Calculated properties

- Cs2CdF2Cl2 (#123): PET-MAD-S 1.6+D3(BJ) (machine-learned potential) heat of formation -2.4 eV/atom
- ordered In0.5Al0.5P (#115), biaxial ε_∥ = -0.5%, (001) plane: GFN1-xTB (tight binding) mean atomic volume 24 Å³ per atom
- AgLiTa2S6 (Cmmm): PBEsol heat of formation -0.7 eV/atom
- PtMoSe2Te2 (#156): rev-vdW-DF2 heat of formation -0.2 eV/atom
- wurtzite GaN (P63mc): LDA calculated band-gap energy 1.7 eV [experiment: band gap 3.39 eV (2H, direct)]
- ordered InSe0.5S0.5, 2D slab: WC calculated smallest valence-to-conduction band gap at the same k-point 1.838 eV
- Re2STe3 (P-3m1): HSEsol calculated band-gap energy 0.0 eV
- Ni2CuSn (#216), under an applied pressure of 8 GPa: LDA N(E) within ~0.2 eV of E_F 0.537 states/eV per atom, average Fermi velocity 6.334 10⁵ m/s
- BiI3 (#147), biaxial ε_∥ = +3.6%, (0001) plane: LDA m_e* 0.61 m0
- ordered Sc0.4In0.2Al0.4N (#166): r2SCAN (remark: without LO-TO splitting) ω_max(Γ) 734 cm⁻¹
- TiNb3C2N2 (#156), biaxial ε_∥ = +1%, (0001) plane: PBE calculated band-gap energy 0.0 eV
- β-Cu2HgI4 (I-42m), +2.4% biaxial strain in the (100) plane: r2SCAN mean atomic volume 34 Å³ per atom [experiment: unstrained Cu2HgI4 (I-42m): volume 32.45 Å³/atom (diffraction)]